First-principles data

Formula; Space group; System; Method; Remark; Result; measured
MoVSe4; P-6m2; constrained to the TaMoSe4 lattice; LDA; -; magnetic moment per atom 0.1 Bohr magnetons per atom; -
SnPbO2; I-4m2; -; PBE+D3(BJ); -; cell volume per atom 19 Å³ per atom; -
Ta5CAs4; R-3m; P = 3 GPa; r²SCAN; -; density of states within about 0.2 eV of the Fermi energy 0.618 states/eV per atom; -
MoOSe; P4/nmm; -; PBE; -; "density of states within about 0.2 eV of the Fermi energy 0.606 states/eV per atom; G_Hill 13.30 GPa; polycrystalline Young's modulus (Hill) 35.69 GPa; c11 149.8 GPa; c12 110.9 GPa; c13 4.76 GPa"; -
Zr2Mo3Co; P63/mmc; -; PBE; -; "unit cell dimension a 5.210 Å; c 8.784 Å"; -
Pt2AgCu3; Pm; -; EAM (force field); -; lowest ω_opt(Γ) (< 0 if imaginary) 63.53 cm⁻¹; -
AlBN2; -; nanosheet; PBE; -; IP 5.4 eV; -
Ge (germanium); -; -; r²SCAN; -; cell volume per atom 23 Å³ per atom; volume = 22.63 Å³/atom (diffraction)
SnGeSi2O8; Cmmm; +0.8% isotropic strain within the (001) plane; rigid-ion Morse (force field); -; "ΔE vs. the undeformed cell 1.830 meV atom⁻¹; ⟨σ_∥⟩ (tension positive) 3.816 GPa"; -
W2IrPt; Pmm2; -; PBEsol; -; cell volume per atom 15 Å³ per atom; -
Ru3Si2; P-6m2; -; r²SCAN; -; cell volume per atom 15 Å³ per atom; -
HfCu2MgTe4; I-4; -; PBE; -; "theoretical density 5.724 g/cm3; mean distance to the closest neighbouring atom 2.664 Å; unit cell dimension a 6.251 Å; c 12.48 Å; ⟨d⟩ from the Hf site to its 4 NNs 2.761 Å"; -
AlSb (aluminium antimonide); R-3m; P = 2 GPa; r²SCAN; without LO-TO splitting; ω_max(Γ) 190 cm⁻¹; AlSb (F-43m) at ambient pressure: highest zone-centre phonon = 319 cm⁻¹ (infrared reststrahlen reflectivity)
TiWNb2O8; Pm; (001) plane strained biaxially by +1.6%, remaining dimensions unchanged; r²SCAN; -; "density of states within about 0.4 eV of the Fermi energy 0.483 states/eV per atom; ⟨σ_∥⟩ (tension positive) 8.108 GPa"; -
V2InTlO8; P-1; -; r²SCAN; -; magnetic moment per atom 0.0 Bohr magnetons per atom; -
ZnMgO2; P3m1; (0001) plane strained biaxially by +3%, remaining dimensions unchanged; rigid-ion Morse (force field); -; "ΔE vs. the undeformed cell 19.39 meV atom⁻¹; ⟨σ_∥⟩ (tension positive) 8.133 GPa"; -
Si4C; Cm; -0.5% biaxial strain in the (0001) plane; r²SCAN; -; density of states within about 0.2 eV of the Fermi energy 0.093 states/eV per atom; -
Cr2SrAs2; I4/mmm; uniaxially strained by +3.6% along [001]; r²SCAN; doubtful: it relaxed to a cell whose proportions differ from the given one's by over 8%; magnetic moment per atom 0.0 Bohr magnetons per atom; -
TaNbP2; Imm2; +2.25% uniaxial strain along [010]; PBE; -; "unit cell dimension a 3.306 Å; unit-cell parameter b 3.424 Å; c 11.36 Å; theoretical density 8.674 g/cm3; mean distance to the closest neighbouring atom 2.542 Å; shortest P–X distance (X in the first shell) 2.531 Å"; -
CrAuO2; R-3m; -; PBEsol; not the ground state; max. atomic spin moment m_s 2.806 μ_B; -
CuCo; P63/mmc; (0001) plane strained biaxially by +1.5%, remaining dimensions unchanged; LDA; -; magnetic moment per atom 0.8 Bohr magnetons per atom; -
HfGeO4 (hafnium germanate); Pmn21; -; vdW-DF2; doubtful: it includes the strain energy of another functional's geometry; ΔE_f -2.6 eV per atom; -
TiZrBa2S6; P-3m1; -3.6% isotropic strain within the (11-20) plane; PBEsol; -; "ΔE vs. the undeformed cell 19.52 meV atom⁻¹; ⟨σ_∥⟩ (tension positive) -3.740 GPa"; -
Ba4NiNbO8; Cmmm; -; PBE+U; -; cell volume per atom 16 Å³ per atom; -